{"compound": "C7H8N4S", "space_group": "P2_1, no. 4", "system": "1 GPa", "method": "r2SCAN+D3(BJ)", "volume per atom [Å^3/atom]": 9.3, "observed": "C7H8N4S (P21) at ambient pressure: volume 10.49 Å³/atom (296 K, diffraction)"}
{"compound": "LaY2RhPd2Ge3", "space_group": "Amm2, no. 38", "method": "DFT (LDA)", "volume per atom [Å^3/atom]": 18.9}
{"compound": "rubidium potassium copper phosphide RbK2Cu3P2", "space_group": "R-3m, no. 166", "system": "[11-20] axis strained uniaxially by +0.75%", "method": "hybrid DFT (HSE06)", "volume per atom [Å^3/atom]": 24.5}
{"compound": "potassium aluminum fluoride K2AlF6", "space_group": "P-3m1, no. 164", "system": "15 GPa", "method": "DFT (r2SCAN)", "volume per atom [Å^3/atom]": 10.9}
{"compound": "PbSnO3", "space_group": "R-3", "system": "at 6 GPa", "method": "DFT (r2SCAN)", "volume per atom [Å^3/atom]": 15.0, "observed": "PbSnO3 (Fd-3m) at ambient pressure: volume 15.39 Å³/atom (diffraction)"}
{"compound": "calcium zirconium niobium oxide CaZrNb2O8", "space_group": "I-4m2, no. 119", "method": "PET-OMAD-S (machine-learned potential)", "volume per atom [Å^3/atom]": 13.7}
{"compound": "Sn3PtS7Te", "space_group": "R3m, no. 160", "system": "[0001] axis strained uniaxially by +1%", "method": "DFT (r2SCAN)", "volume per atom [Å^3/atom]": 24.5}
{"compound": "C4H6O2S2", "space_group": "P-1", "method": "r2SCAN+rVV10", "volume per atom [Å^3/atom]": 10.3, "observed": "volume 10.92 Å³/atom (153 K, diffraction)"}